DFT results

At the WC level, Cs₄HFBr₂ (Cmmm, no. 65) shows a CBM effective mass of 0.70 m0.
According to MACE-MPA-0 (machine-learned potential), wurtzite ZnS (P6₃mc, no. 186) has a bulk modulus B_0 of 68 GPa. As measured, it has a bulk modulus of 76 GPa (single crystal).